First-principles data

Measurements on Pt3Co (Pm-3m) find a volume of 14.06 Å³/atom (diffraction). With vdW-DF2, we obtain for L12 Pt3Co a volume of 16 A^3/atom.

With optB88-vdW, we obtain for Li2SO4·H2O (P2_1, No. 4) a calculated energy band gap of 5.8 eV.

Experiment gives WO3 (P21/c) a formation enthalpy of -195.7 kcal/mol (298 K). With DFT-HSE06, we obtain for monoclinic WO3 (P21/c) a formation enthalpy of -2.1 eV per atom.

With MS2, we obtain for CuSiO3·H2O dioptase a spin moment at the Cu site of 0.72 μ_B.

In experiments on CsCeCdSe3 (Cmcm), the band gap is 2.4 eV (orthorhombic). Calculations on CsCeCdSe3 (Cmcm) with rVV10 yield a calculated energy band gap of 0.3 eV.

With rVV10, we obtain for Mn2Al3Si3O14H3 (P2_1/m, No. 11) an elastic stiffness constant C33 of 264 GPa, an elastic stiffness constant C44 of 55.5 GPa and an elastic stiffness constant C66 of 84.0 GPa.

Experiment gives Li2O (Fm-3m) a C44 of 59 GPa (300 K, inelastic neutron scattering). Calculations on Li2O (Fm-3m) with rev-vdW-DF2 yield an elastic stiffness constant C33 of 206 GPa, an elastic stiffness constant C44 of 59.4 GPa and an elastic stiffness constant C66 of 59.4 GPa.

Experimentally, Tb (P63/mmc) has a shear modulus of 22.9 GPa (hcp), a Young's modulus of 57.2 GPa (polycrystal, 298 K), a Poisson's ratio of 0.261 (polycrystal, 295 K), a C11 of 69.2 GPa (single crystal), a C12 of 24.32 GPa (α, hcp, single crystal, 300 K, adiabatic) and a C13 of 21.8 GPa (hexagonal, single crystal, 298 K). Calculations on α-Tb with DFT-PBEsol yield a polycrystalline shear modulus G of 24.6 GPa, an effective isotropic Young modulus Y of 61.6 GPa, an orientation-averaged Poisson's ratio of 0.254, an elastic stiffness constant C11 of 73.9 GPa, an elastic stiffness constant C12 of 22.0 GPa and an elastic stiffness constant C13 of 25.0 GPa.

Measurements on CaSe (Fm-3m) find a bulk modulus of 51 GPa. Calculations on rock-salt CaSe (Fm-3m) with HSEsol yield a bulk modulus of 54 GPa.

With HSE06+D3, we obtain for triclinic Mo2Ag2O7 a high-frequency relative permittivity of 4.60.

Calculations on PtTe (R-3m, No. 166) with HSE06+D3 yield a formation enthalpy of -0.4 eV per atom.

Experiment gives CeC2 (I4/mmm) a volume of 16.21 Å³/atom (diffraction). Calculations on alpha-CeC2 with DFT-HSE06 yield a volume of 16 A^3/atom.